compound & symmetry & case & method & remark & V/N [Å³/atom] & experiment \\
\hline
TaNb$_{3}$Co$_{8}$ & P-4m2 & (001) plane strained biaxially by -3% & LDA & - & 11.6 & - \\
beta-gallium nitride & - & - & r2SCAN+D4 & - & 11.3 & GaN (P63mc): volume 11.52 Å³/atom (diffraction) \\
cesium hexafluorotitanate (Cs$_{2}$TiF$_{6}$) & P-3m1 & - & PET-MAD-S 1.6 (machine-learned potential) & - & 18.2 & volume 18.59 Å³/atom (295 K, diffraction) \\
rutile zinc fluoride & P4$_{2}$/mnm & - & GGA-PBEsol & doubtful & 11.7 & volume 11.56 Å³/atom (293 K, diffraction) \\
Ga3AlN4 & Amm2 & +1% uniaxial strain along [010] & GFN1-xTB (tight binding) & - & 12.8 & - \\
CdHg$_{2}$Zn$_{3}$Te$_{6}$ & Cm & - & PBE+D3 & - & 31.9 & - \\
MgCu2-type ScNi$_{2}$ & - & - & rSCAN & - & 13.4 & volume 13.72 Å³/atom (diffraction) \\
ZrMo2O8 & P-3m1 & - & PBE+D3(BJ) & - & 16.1 & ZrMo2O8 (C2/c): volume 13.00 Å³/atom (diffraction) \\
Pb$_{2}$ZrHfO$_{6}$ & Pmm2 & (001) plane strained biaxially by -1% & GGA-PBEsol & - & 14.1 & - \\
NaTl-type lithium aluminide & - & - & PET-MAD-S 1.6 (machine-learned potential) & - & 15.9 & - \\
MnCo2Ni & P4/mmm & - & GGA-PBEsol & - & 10.3 & - \\
RuAl5 & R-3c & - & GGA-PBE & - & 15.0 & - \\
selenium (Se) & P3$_{1}$21 & - & PBE+D3(BJ) & - & 24.2 & volume 27.10 Å³/atom (diffraction) \\
Ni$_{3}$Cu$_{3}$Sn$_{2}$ & Pmm2 & (001) plane strained biaxially by -1.2% & PET-OMat-S (machine-learned potential) & - & 13.5 & - \\
GeSiO4 & P-421m & +2% biaxial strain in the (001) plane & GGA-PBEsol & - & 8.9 & - \\
TiPdNi$_{2}$Si$_{4}$ & Pm & (001) plane strained biaxially by -2% & PET-OMat-S (machine-learned potential) & - & 13.7 & - \\
AlGaN$_{2}$ & P3m1 & - & GGA-PBE & - & 11.3 & - \\
Ba2ZrSnO6 & P4/mmm & - & rigid-ion Morse (force field) & - & 14.4 & - \\
HfMoN$_{2}$ & P-6 & - & MACE-MPA-0 (machine-learned potential) & - & 11.9 & - \\
GeBi$_{2}$Te$_{4}$ & R-3m & - & rev-vdW-DF2 & - & 32.5 & volume 29.61 Å³/atom (diffraction) \\
BaCaW$_{2}$O$_{8}$ & I-4 & - & PET-OMat-S (machine-learned potential) & - & 15.7 & - \\
L10 NiFe & P4/mmm & [100] axis strained uniaxially by +0.5% & optB88-vdW & - & 11.2 & unstrained NiFe (P4/mmm): volume 11.49 Å³/atom (diffraction) \\
B2 ScPt & Pm-3m & - & GGA-PBE & - & 18.0 & volume 17.45 Å³/atom (diffraction) \\
Cu$_{2}$CdSnO$_{4}$ & C2/m & (001) plane strained biaxially by -0.75% & PBE+U+D3(BJ) & - & 14.3 & - \\